First-principles data

| Crystal | Symmetry | Case | Functional | Remark | Result | measured |
|---|---|---|---|---|---|---|
| Ti2TaMo3 | P4mm | (110) surface, 6.7 Å film | r²SCAN+SOC | doubtful: it includes the strain energy of another functional's geometry | specific surface energy 2.48 J m⁻² | - |
| Cs2Sb | Pnma | - | DFT-PBEsol | - | average volume per atom 46.5 A^3/atom | volume = 46.27 Å³/atom (diffraction) |
| Pt$_{2}$Pd$_{4}$Mg$_{2}$B | I4/mmm | - | DFT-PBEsol | - | ΔE$_{f}$ -0.64 eV atom⁻¹ | - |
| GaAu$_{4}$La$_{2}$Si$_{3}$ | C222 | substitutional Al on the Si site (Al$_{Si}$) (4-fold site), 1 in every 9 substituted | DFT-r2SCAN | - | DOS near E$_{F}$ (about ±0.4 eV) 0.327 states/eV per atom | - |
| AgMgRbTe$_{2}$(1 0 0) | I$\bar{4}$m2 | d$_{slab}$ = 13.4 Å | DFT (LDA) | doubtful: it includes the strain energy of another functional's geometry | specific surface energy 0.37 J m⁻² | - |
| Au$_{2}$Ti | I4/mmm | - | DFT-r2SCAN | - | DOS near E$_{F}$ (about ±0.4 eV) 0.509 states/eV per atom; DOS spin polarization near E$_{F}$ 42.39 %; largest single-site spin moment (m$_{max}$) 0.488 Bohr magnetons | - |
| K3ReC4N4O2 | P-1 | neutral C vacancy (site 2 of 2), 28-atom cell, from the pure elements | r²SCAN+rVV10 | - | E$_{form}$ 1.50 eV | - |
| In$_{2}$Sc$_{3}$YN$_{6}$ | P2/m | neutral Sc vacancy (V$_{Sc}$) (site 1 of 2), 24-atom host supercell | DFT-PBEsol | doubtful | total magnetic moment per cell 0.154 Bohr magnetons; largest single-site spin moment (m$_{max}$) 0.088 Bohr magnetons | - |
| scandium oxychloride (ScOCl) | Pmmn | 2D slab, 1L nanosheet | rVV10 | doubtful: two programs disagree under rVV10 | hole effective mass (harmonic mean over directions) 1.910 m_0 | - |
| Zn$_{4}$HgS$_{4}$Se | R3m | substitutional Ga on the Hg site (Ga$_{Hg}$), 1 in every 4 substituted | r²SCAN+D4 | doubtful: the moment doesn't fit the electron count, so bands are partly filled on this k-mesh | total magnetic moment per cell 0.778 Bohr magnetons; largest single-site spin moment (m$_{max}$) 0.160 Bohr magnetons | - |
| TaHf$_{2}$VC$_{4}$ | R$\bar{3}$m | substitutional Ti on the Hf site (Ti$_{Hf}$), 1 in every 8 substituted | DFT-PBEsol | - | DOS near E$_{F}$ (about ±0.4 eV) 0.333 states/eV per atom | - |
| MoWSeTe$_{3}$ | P$\bar{6}$m2 | substitutional Nb on the W site (Nb$_{W}$) (next to 6 Te), 1 in every 6 substituted | rev-vdW-DF2 | - | substitution energy -0.96 eV | - |
| ReTa$_{3}$Se$_{8}$ | Imm2 | neutral Re antisite on the Ta site (Re$_{Ta}$) (site 2 of 2), 24-atom host supercell | r²SCAN+rVV10 | doubtful: the average over energy may be far from the value at the Fermi level itself, and can even change the other way | DOS near E$_{F}$ (about ±0.4 eV) 0.146 states/eV per atom | - |
| Al$_{6}$AgSr | P4/mmm | neutral Sr vacancy (V$_{Sr}$), 32-atom supercell, referenced to the pure elements | DFT-r2SCAN | - | E$_{form}$ 2.97 eV | - |
| Sn$_{4}$CuAu$_{2}$Co | P3m1 | neutral Sn vacancy (V$_{Sn}$) (next to 3 Au and 3 Cu), 32-atom host supercell | rMS-RPBEl | - | DOS near E$_{F}$ (about ±0.4 eV) 0.527 states/eV per atom | - |
| Co$_{8}$W$_{3}$Nb | P$\bar{4}$m2 | - | DFT-r2SCAN | - | theoretical density 12.36 g/cm^3; average nearest-neighbor distance 2.486 Å; average distance between Nb and its 16 nearest neighbours 2.818 Å; average distance between W and its 16 nearest neighbours 2.802 Å | - |
| Nb3Rh7 | P-1 | neutral Nb-on-Rh antisite (site 1 of 4), 30-atom cell, Nb-rich | PET-MAD-S 1.6 (machine-learned potential) | - | E$_{form}$ 0.30 eV | - |
| Ti12NiAl3 | P4/mmm | Cd substituting for Al (site 2 of 2), 1 in 6 | DFT-PBEsol | - | DOS near E$_{F}$ (about ±0.4 eV) 1.259 states/eV per atom | - |
| Rb$_{2}$PBr$_{5}$ | I4mm | - | DFT-PBEsol | - | lowest zone-centre optic mode frequency (negative when imaginary) 25.73 cm-1; one-third of the trace of the high-frequency dielectric tensor 3.675; orientationally averaged refractive index in the long-wavelength limit 1.917; double refraction (n$_{e}$ − n$_{o}$) -0.235 | - |
| Ba2Rh | P-3m1 | - | PET-OMAD-S (machine-learned potential) | - | elastic stiffness constant C$_{44}$ 25.64 GPa; Hill-averaged Poisson ratio 0.103; longitudinal sound velocity v$_{l}$ (polycrystalline) 2.850 km s⁻¹; aggregate shear-wave velocity V$_{S}$ 1.896 km s⁻¹; Debye temperature Θ$_{D}$ from the average sound velocity 178.1 K | - |
| GaPdCaSr | C2 | substitutional In on the Ga site (In$_{Ga}$), 1 in every 7 substituted | r²SCAN+SOC | doubtful: it includes the strain energy of another functional's geometry | substitution energy 0.13 eV | - |
| Sc$_{4}$Mg$_{5}$Ca | P4/mmm | substitutional Lu on the Sc site (Lu$_{Sc}$) (next to 8 Mg and 6 Sc), 1 in every 16 substituted | DFT-HSE06 | - | DOS near E$_{F}$ (about ±0.4 eV) 0.742 states/eV per atom | - |
| Sr2IrNiO6 | I4/m | K substituting for Sr, 1 in 8 | DFT-r2SCAN | - | largest single-site spin moment (m$_{max}$) 1.775 Bohr magnetons | - |
| Mo$_{2}$Y$_{2}$Ge$_{2}$C | - | (100) slab, roughly 9 angstroms thick, using the ordered phase's crystallographic axes, outermost molybdenum atoms replaced by tungsten | DFT-PBEsol | - | average nearest-neighbor distance 2.270 Å; thickness t measured between outermost atomic centres 7.971 Å; nearest-neighbour separation between a substitutional atom and the host film 1.857 Å | - |
| Sn$_{2}$GeSi$_{11}$ | Cm | substitutional Pb on the Sn site (Pb$_{Sn}$) (site 1 of 2), 1 in every 6 substituted | DFT-PBEsol | - | substitution energy 0.84 eV | - |
| GaMgAs | C2 | - | HSE12 | doubtful | calculated direct band gap 0.932 eV | - |
| Zr6RuTe2 | P-62m | - | rSCAN | - | DOS near E$_{F}$ (about ±0.4 eV) 0.749 states/eV per atom | - |
| GaNiRuV | I$\bar{4}$m2 | - | DFT-r2SCAN | - | a-axis lattice constant 3.832 Å; unit-cell edge length c 6.900 Å | - |
| LiC$_{2}$HO$_{2}$(0 1 0) | P$\bar{1}$ | d$_{slab}$ = 14.1 Å | DFT-PBEsol | - | film thickness (nucleus to nucleus) 12.51 Å; minimum atomic pair distance r$_{min}$ 1.095 Å | - |
| InSc$_{2}$Mg | Cmcm | substitutional Cd on the In site (Cd$_{In}$), 1 in every 12 substituted | DFT (LDA) | doubtful: it includes the strain energy of another functional's geometry | substitution energy 0.56 eV | - |
| RuBa$_{2}$LiO$_{6}$ | Fm$\bar{3}$m | - | DFT-r2SCAN | - | magnetic moment per atom 0.10 Bohr magnetons per atom | - |
| Ta2Mn3Ni | P63/mmc | - | MACE-MPA-0 (machine-learned potential) | - | bulk modulus B$_{0}$ 219 GPa | - |